r2SCAN meta-GGA gives tetragonal Ag2Zn2ThSiO12As2 (space group No. 142) a bulk modulus B of 131 GPa.

r2SCAN meta-GGA gives rhombohedral ordered Ga0.4Al0.6 (space group No. 166) an atomic volume of 17 Å³/atom.

r²SCAN+rVV10 gives monoclinic Au2SbAsTe2 (space group No. 9) an atomic volume of 26 Å³/atom.

anisotropic Eliashberg theory in r²SCAN gives Mg4B7F (space group P-3m1) a T_c (anisotropic Eliashberg, r2SCAN) of 37.1 K.

r2SCAN meta-GGA gives cubic W2Gd3P3N12 (space group No. 230) (remark: without LO-TO splitting) a highest optical phonon frequency at Γ of 1011 1/cm.

HSE06 with spin-orbit coupling where it matters, over all directions predicts that orthorhombic SnSe (space group No. 62) has a m_e* of 0.22 m₀.

r²SCAN+DMFT at 600 K, paramagnetic gives tetragonal Hg3CuO4 (space group No. 81) (double counting: following, kelvin: 600) a largest long-lived local moment of the paramagnet along a single axis from dynamical mean-field theory of 0.83 μB and a largest instantaneous local magnetic moment along one axis from DMFT of 0.93 μB.

r2SCAN meta-GGA gives trigonal LiSiSe (space group No. 164) a computed Kane energy E_P of the lowest direct interband transition of 1.57 eV.

r2SCAN meta-GGA predicts that tetragonal MoBa2O5 (space group No. 99) has a net spin moment of 0.0 Bohr magnetons per atom.

r2SCAN meta-GGA gives orthorhombic Mg3Cs4Br2Cl8 (space group No. 64) a computed energy band gap of 5.5 eV.

r2SCAN meta-GGA gives orthorhombic Co2Ca3O7 (space group No. 36) a ΔH_f of -2.2 eV per atom.

r2SCAN meta-GGA predicts that monoclinic WO3 (space group No. 13) has a ΔH_f of -2.3 eV per atom. When WO3 (P21/c) is measured, the formation enthalpy is -842.9 kJ/mol.

r2SCAN meta-GGA predicts that Ta9Fe21Al10 (space group P4/m) has a ΔH_f of -0.2 eV per atom.

HSE06 hybrid DFT predicts that monoclinic ordered HgAs1.5P0.5 (space group No. 4) has a computed energy band gap of 1.1 eV.

Boltzmann equation in PET-MAD, on a structure that the potential relaxed and DFT didn't gives tetragonal Ga2CdSiP4 (space group No. 82) (temperature: 300) an orientationally averaged κ_ph at T = 300 K from the BTE with MLIP force constants of 18.34 W/m·K, a phonon thermal conductivity in the direction of highest conductivity at 300 K from Boltzmann transport calculations with an ML potential of 19.71 W/m·K, a lattice thermal conductivity along the least conductive direction at 300 K (BTE, machine-learned potential) of 15.61 W/m·K, a ratio of largest to smallest principal lattice thermal conductivity at 300 K from the phonon Boltzmann equation with a machine-learnt potential of 1.26, an average lattice thermal conductivity without isotope scattering at 300 K from the Boltzmann transport equation with a machine-learned interatomic potential of 18.96 W/m·K and a mean frequency-normalised phonon linewidth at 300 K from MLIP-based Boltzmann transport of 0.81 %.

r2SCAN meta-GGA gives monoclinic Ga2OF4 (space group No. 14) a bulk modulus B of 100 GPa.

r2SCAN meta-GGA gives tetragonal Be4MgSe5 (space group No. 82) (temperature: 300) a κ_L along c at 300 K (r2SCAN-BTE) of 28.44 W/m·K.

HSE06 hybrid DFT gives rhombohedral ordered In0.5Ga0.5Se (space group No. 160) a computed minimum direct band gap of 1.27 eV and a bandgap calculated with spin–orbit coupling (SOC) of 1.23 eV.

r2SCAN meta-GGA predicts that hexagonal Zr3GeB4 (space group No. 187) (spin-orbit: if heavy) has a ρ_ph(300 K) along the best-conducting direction (r2SCAN, SOC-corrected where applicable) of 16.94 μΩ-cm, a r2SCAN electrical resistivity anisotropy ratio (max/min, including any SOC correction) of 1.04, a phonon-limited resistivity at 77 K from the Ziman formula (r2SCAN, including any spin-orbit correction) of 2.59 μΩ-cm, a (1/ρ)(dρ/dT) of the phonon-limited resistivity at 300 K in r2SCAN with any SOC correction of 0.394 % per K, a Drude relaxation time at 300 K of 15.4 fs and an unscreened plasma frequency ω_p from the r²SCAN functional of 4.27 eV.

anisotropic Eliashberg theory in r²SCAN gives beta-Nb2C an anisotropic Eliashberg T_c (r2SCAN, with any spin-orbit correction) of 0.0 K.

Boltzmann equation in PET-MAD, on a structure that the potential relaxed and DFT didn't predicts that ZrSnO4 (space group Pmn21) (temperature: 300, grain: 20) has a mean phonon thermal conductivity κ_ph at 300 K and 20 nm grain size from the Boltzmann transport equation with a machine-learned interatomic potential of 7.48 W/m·K.

r2SCAN meta-GGA gives hexagonal Ru3BaAs2 (space group No. 191) (non-spin-polarized) a ΔH_f of -0.3 eV per atom.

r2SCAN meta-GGA predicts that tetragonal TiSiS (space group No. 129) has a ΔH_f of -1.1 eV per atom.

r2SCAN meta-GGA gives the (103) surface of BaFe2As2 (space group I4/mmm) a work function of 3.5 eV. In the lab, BaFe2As2 (122-type iron arsenide, I4/mmm) shows a work function of 1.8 eV ((001) face, photoemission spectroscopy).

r²SCAN+D3 gives monoclinic Te2Se (space group No. 5) a crystal density of 5.87 g/cc and an energy relative to competing phases of -8 meV per atom.

r²SCAN+rVV10 gives the (130) surface of Be2B3C2N7 (space group P1) a surface energy σ of 2.6 J m-2.

HSE06 hybrid DFT gives hexagonal CsNaY3O2F9 (space group No. 187) a computed minimum direct band gap of 6.76 eV.

r²SCAN+rVV10 gives the (101) surface of MgCd2As2 (space group P42/nmc) a surface energy σ of 0.6 J m-2.

r2SCAN meta-GGA predicts that the ThCr2Si2-type Ir2PrSi2 (105) surface has a work function of 3.8 eV.

r2SCAN meta-GGA predicts that cubic Ir2Sr2O7 (space group No. 227) has a shear modulus of 84 GPa and an elastic modulus of 216 GPa.

r²SCAN+rVV10 gives rhombohedral KGeSb (space group No. 166) a net spin moment of 0.0 Bohr magnetons per atom.

r²SCAN+rVV10 gives TlSiSe3 (space group R-3) a net spin moment of 0.0 Bohr magnetons per atom.